Zr5Al2C3 (zirconium aluminum carbide) [R-3m]; GGA-PBE; D(E) averaged from about 0.2 eV below to about 0.2 eV above EF: 0.287 states/eV per atom
cubic PbHfO3 [Pm-3m], at 4 GPa; GGA-PBE; calculated band gap Eg: 2.5 eV; vs observed: PbHfO3 (perovskite, Pbam) at ambient pressure: band gap = 3.4 eV (optical measurement)
Ti2SiGeN4O2 [P1], +1% biaxial strain in the (001) plane; MACE-MPA-0 (machine-learned potential); V/N: 15 Å³/atom
γ-Si3N4 [Fd-3m], +1.6% biaxial strain in the (110) plane; r2SCAN+D3(BJ); harmonic average of the effective mass of holes over crystal directions: 0.737 m_e